DFT results

PBEsol gives SiGe5N8 in Pm (-1.5% uniaxial strain along [010]) (remark: doubtful) a harmonic mean of the directional hole effective masses of 3.095 m_0 and a strain energy Es of 3.478 meV/atom.
PBE gives tetragonal InBN2 in P-4m2 (uniaxial strain ε = +0.5% along [110]) a strain energy Es of 0.148 meV/atom and a uniaxial stress (tension positive) of 1.031 GPa.
PBEsol+U gives tetragonal ordered ZnS0.5Se0.5 in P-4m2 (uniaxial strain ε = +2.4% along [001]) a strain energy Es of 1.721 meV/atom and a uniaxial stress (tension positive) of 1.414 GPa.
PBE gives cubic Ni3Fe in Fm-3m an a of 5.645 Å, a density of 8.565 g cm⁻³ and an average nearest-neighbour interatomic distance of 2.444 Å.
PBEsol predicts that orthorhombic NbW2Mo in Cmm2 (biaxial ε∥ = -1%, (010) plane) has a distance from W to its farthest first-shell neighbor of 3.214 Å and a strain perpendicular to the (010) plane of 0.920 %.
SevenNet-l3i5 (machine-learned potential) gives rhombohedral HfTaCSi in R3m a V/N of 14.8 Å³/atom.
PBEsol gives Pb2RuZrO6 in I4/m (on the lattice of Pb2RuTiO6) an average nearest-neighbour interatomic distance of 2.061 Å and a mean distance between the zirconium site and the 6 closest atoms of 2.033 Å.
MS2 predicts that a 2D sheet of PtS2 has an EA of 4.47 eV.
PBE predicts that tetragonal K2AuAlI6 in P4/mmm has an a of 5.762 Å, a unit cell dimension c of 11.90 Å, a density of 4.468 g cm⁻³, an average nearest-neighbour interatomic distance of 3.048 Å, a minimum distance from Al to its nearest neighbors of 2.719 Å and a distance from Al to its farthest first-shell neighbor of 2.881 Å.
PBE predicts that monoclinic MoRuSe2Te2 in P2/m (P = 4 GPa) has an a of 5.496 Å, a unit-cell parameter b of 3.579 Å, a unit cell dimension c of 6.408 Å, a density of 8.048 g cm⁻³, an average nearest-neighbour interatomic distance of 2.542 Å and a minimum distance from Te to its nearest neighbors of 2.591 Å.
WC gives CdHgSe2 in P-4m2 (+0.5% biaxial strain in the (001) plane) a V/N of 29.3 Å³/atom.
PBEsol gives tetragonal RhO2 in P42/mnm (uniaxial strain ε = +1.5% along [110]) an a of 4.498 Å, a unit cell dimension c of 3.064 Å, a density of 7.228 g cm⁻³, an average nearest-neighbour interatomic distance of 1.948 Å, a minimum distance from O to its nearest neighbors of 1.935 Å and a distance from O to its farthest first-shell neighbor of 1.972 Å. When unstrained RhO2 (P42/mnm) is measured, a = 4.487, c = 3.089 Å (powder X-ray diffraction) and the density is 7.19 g/cm³.